Computed values

Co1 Cr1 O3 (No. 161) by vdW-DF-cx (remark: not the ground state) -> maximum site-projected spin moment 2.450 Bohr magnetons
In1 Ni2 O6 Sb1 (No. 146), biaxial ε∥ = -1%, (0001) plane by PBE+U -> maximum site-projected spin moment 1.682 Bohr magnetons; vs measured: unstrained In1 Ni2 O6 Sb1 (trigonal corundum-related Ni3TeO6 type, R3): ordered moment = 1.89 μB (for Ni, 1.7 K, neutron powder diffraction)
O4 Ti1 V1 (No. 7), +1.5% strain applied along the [001] axis by LDA+U -> maximum site-projected spin moment 1.011 Bohr magnetons
Co1 F4 Ni1 (No. 14) by GGA-PBEsol -> maximum site-projected spin moment 2.603 Bohr magnetons
La1 Ni10 Y1 (No. 47) by GGA-PBE -> maximum site-projected spin moment 0.380 Bohr magnetons
vanadium(IV) oxide (No. 88), lattice fixed to that of NbO₂ by HSEsol -> maximum site-projected spin moment 0.815 Bohr magnetons
K2Mn3GaO8 (C2/m) by PBE+U -> maximum site-projected spin moment 3.960 Bohr magnetons
orthorhombic lutetium chromite by LDA+U (remark: not the ground state) -> maximum site-projected spin moment 2.826 Bohr magnetons; vs measured: ordered moment = 2.76 μB (for Cr, at 1.5 K, by neutron diffraction, on a powder)
Cr2 Li3 O13 Ti4 (No. 12) by PBE+U -> maximum site-projected spin moment 2.640 Bohr magnetons
gadolinium sesquioxide (No. 164), lattice fixed to that of La₂O₃ by r2SCAN+rVV10 -> maximum site-projected spin moment 6.759 Bohr magnetons
FeCoF4 (Cmmm) by GGA-PBE -> maximum site-projected spin moment 3.468 Bohr magnetons
Eu1 Ge2 Pt2 (No. 14) by PBE+U -> maximum site-projected spin moment 6.710 Bohr magnetons
O12 Sb1 V7 (No. 12) by r²SCAN -> maximum site-projected spin moment 2.050 Bohr magnetons
K4 Ni1 O5 Sb1 (No. 8) by r²SCAN -> maximum site-projected spin moment 1.750 Bohr magnetons
Br4 Cs1 Fe1 (No. 123) by LDA+U -> maximum site-projected spin moment 3.823 Bohr magnetons
SbNi3F12 (Im-3m) by r²SCAN -> maximum site-projected spin moment 1.580 Bohr magnetons